| compound | space group | case | measured | functional | remark | result |
|---|---|---|---|---|---|---|
| rhombohedral As | - | two-dimensional crystal, thickness of 2 layers | bulk As (amorphous): band gap = 1.18 eV (300 K) | PBEsol+D3(BJ) | - | calculated bandgap 0.00 eV |
| cobalt zirconium silicide (Co2ZrSi2) | I4/mmm | neutral Zr-on-Co antisite defect (Zr_Co), 25 atoms per supercell | - | GGA-PBEsol | - | mean outward relaxation of the nearest neighbours around the defect 0.243 Å; maximum host-atom displacement 0.246 Å |
| intermetallic ThAg2 | P6/mmm | (11-20) surface, film 4.8 angstroms in thickness | - | r²SCAN | - | specific surface energy 1.26 J/m² |
| RbAgHfTe3 | P21/m | (001) surface, 10.0 Å film | - | GGA-PBEsol | - | conduction band minimum below the vacuum level 4.28 eV |
| gold lead phosphide (Au2PbP2) | Cmcm | - | - | GGA-PBE | - | D(E) averaged from about 0.4 eV below to about 0.4 eV above EF 0.341 states/eV per atom |
| fcc Ni | - | substitutional In (In_Ni), In doping level: 12.5% | - | WC | - | D(E) averaged from about 0.4 eV below to about 0.4 eV above EF 1.282 states/eV per atom; spin polarization P close to the Fermi level -38.47 %; maximum local spin moment 0.443 μ_B |
| Mg2LaTe3F | P-6m2 | neutral Mg vacancy, under +1.6% of biaxial strain in the (0001) plane (on the ordered crystal's own axes), 28-atom cell | - | GGA-PBEsol | - | calculated largest gap near EF 1.342 eV; calculated E_LUMO − E_HOMO 0.000 eV |
| hafnium niobium aluminum carbide (HfNbAlC) | P-3m1 | (10-10) surface, film 11.1 angstroms in thickness | - | r²SCAN | - | calculated bandgap 0.00 eV |
| intermetallic NiCu | - | (11-20) slab, ~7 Å thick ({110} of the parent cubic lattice) | - | LDA | - | D(E) averaged from about 0.2 eV below to about 0.2 eV above EF 1.094 states/eV per atom; spin polarization P close to the Fermi level -58.88 %; maximum local spin moment 0.519 μ_B |
| C11b WSi2 | - | Si-site Ga (Ga_Si), 1 of 18 replaced | - | GGA-PBEsol | - | substitutional energy 0.65 eV |
| monoclinic ZrO2 | P21/c | Zr-site Hf (Hf_Zr), 1 of 8 replaced | undoped ZrO2 (P21/c): band gap = 5.5 eV | HSE06@PBE | - | calculated largest gap near EF 5.583 eV; calculated E_LUMO − E_HOMO 5.583 eV |
| B2 ZrRu | - | neutral Ru-on-Zr antisite defect (Ru_Zr), 32 atoms per supercell | - | GGA-PBE | - | mean outward relaxation of the nearest neighbours around the defect 0.034 Å; maximum host-atom displacement 0.118 Å |
| CoCuAl2 | - | (110) film, about 10 Å thick | - | GGA-PBEsol | doubtful | spin polarization P close to the Fermi level -16.74 % |
| scandium indium gallium nitride (ScInGaN3) | Cm | - | - | GGA-PBEsol | - | directionally averaged hole effective mass (harmonic mean) 0.912 m_0 |
| barium lanthanum niobium oxide (Ba2LaNbO6) | C2/m | (010) surface, film 6.1 angstroms in thickness | - | GGA-PBE | - | E_vac − E_VBM 4.33 eV |
| lonsdaleite (C) | - | (10-10) surface, 13.1 Å slab, dangling bonds saturated with H | bulk C (diamond, Fd-3m): smallest direct gap = 7.3 eV | GGA-PBE | - | calculated Eg (direct) 1.979 eV |
| V2AlC MAX phase | - | (10-10) surface, film 12.6 angstroms in thickness | - | GGA-PBE | - | E_vac − EF 3.86 eV |
| gallium aluminum arsenide (Ga2AlAs3) | P3m1 | (11-20) surface, film 8.0 angstroms in thickness | - | PBE+D3 | - | E_vac − E_VBM 5.10 eV |
| tungsten molybdenum selenide (WMo3Se8) | P-6m2 | Mo-site Ta (Ta_Mo) (site 2 of 2), 1 of 9 replaced | - | LDA | doubtful | total spin moment ms of the cell 0.000 μ_B; maximum local spin moment 0.000 μ_B |
| magnesium cadmium zinc oxide (MgCd3Zn2O6) | P3m1 | Zn-site Ga (Ga_Zn) (site 1 of 2), 1 of 6 replaced | - | r²SCAN | - | lattice parameter a 3.388 Å; c lattice constant 16.96 Å; avg. dopant–NN distance (4 neighbors) 1.900 Å; ΔV_atom/V_atom -0.084 % |
| intermetallic Mg2Pb | P-3m1 | (10-10) surface, film 8.8 angstroms in thickness | - | r²SCAN | - | average distance from each atom to its closest neighbor 3.026 Å; extent of the slab's atomic coordinates along the surface normal 6.439 Å; smallest interatomic separation 3.006 Å |
| cubic CdTe | - | (110) surface, film 11.7 angstroms in thickness | ionisation energy = 5.78 eV ((110) face) | RPBE | - | E_vac − E_VBM 5.21 eV |
| marcasite FeS2 | Pnnm | neutral missing Fe atom (V_Fe), S-rich limit, 24-atom supercell | - | GGA-PBE | - | formation energy E_f 1.26 eV |
| InI | - | (010) film, about 12 Å thick, with K for the outermost In | - | HSE06@PBE | - | calculated Eg (direct) 1.822 eV |